DFT results

r²SCAN run on barium ytterbium aluminum oxide (Ba₂YbAl₂O₆) (#166) finished: volume per atom = 15.7 Å³/atom
r²SCAN run on Co-Pt compound Co₂Pt (#71) finished: volume per atom = 12.5 Å³/atom
r²SCAN+rVV10 run on Nb-Ga-Sn compound Nb₅GaSn₂ (#140) finished: volume per atom = 18.2 Å³/atom [measured: volume 18.13 Å³/atom (diffraction)]
PBEsol run on Sr2C3 (I-43d) finished: volume per atom = 17.5 Å³/atom
r²SCAN run on neodymium chromium sulfide (NdCrS₃) (#14) finished: volume per atom = 20.7 Å³/atom
r²SCAN+U run on Fe₂Al₂Sb₂O₉ (#55) finished: volume per atom = 12.4 Å³/atom
r²SCAN+rVV10 run on rubidium sodium indium telluride (Rb₂NaIn₃Te₆) (#69) finished: volume per atom = 34.2 Å³/atom
r²SCAN run on RhSn (P6/mmm) finished: volume per atom = 19.4 Å³/atom [measured: RhSn (P213): volume 16.92 Å³/atom (diffraction)]
r²SCAN run on AcBiO4 (I41/amd) finished: volume per atom = 14.9 Å³/atom
rev-vdW-DF2 run on GeAs4 (R-3m) finished: volume per atom = 20.1 Å³/atom
r²SCAN+rVV10 run on Ag₂Sc₃AsTe₄ (#166) finished: volume per atom = 24.7 Å³/atom
r²SCAN+rVV10 run on Ca2HfN2 (R-3m) finished: volume per atom = 16.8 Å³/atom
r²SCAN run on Hf-Ta-Mo-Os compound Hf₄Ta₃Mo₄Os (#38) finished: volume per atom = 18.4 Å³/atom
vdW-DF-cx run on lutetium selenide (LuSe₂) (#129) finished: volume per atom = 21.4 Å³/atom
SCAN run on LiTcO2 (R-3m) finished: volume per atom = 8.7 Å³/atom
PBEsol run on lanthanum copper tin telluride (LaCuSnTe) (#129) finished: volume per atom = 24.2 Å³/atom